{"compound": "GeO8Si2Zr", "space_group": "C2, #5", "system": "ordered C2 structure with 50% unlike-atom pairs", "method": "AM05", "calculated E_gap [eV]": 4.8}
{"compound": "ordered Sn0.125Ge0.625Si0.25", "space_group": "R3m, #160", "method": "LDA", "calculated E_gap [eV]": 0.0}
{"compound": "GaP", "space_group": "P6_3mc, #186", "system": "P = 10 GPa", "method": "r2SCAN+D4", "calculated E_gap [eV]": 1.6, "lab value": "GaP (wurtzite, P63mc): band gap 2.13 eV (nanostructure, 4 K)"}
{"compound": "NbP", "space_group": "Pnma", "system": "+3.6% biaxial strain in the (100) plane, other dimensions held", "method": "PBEsol", "calculated E_gap [eV]": 0.0, "lab value": "unstrained NbP (I41md): band gap 0 eV (a metal, no gap)"}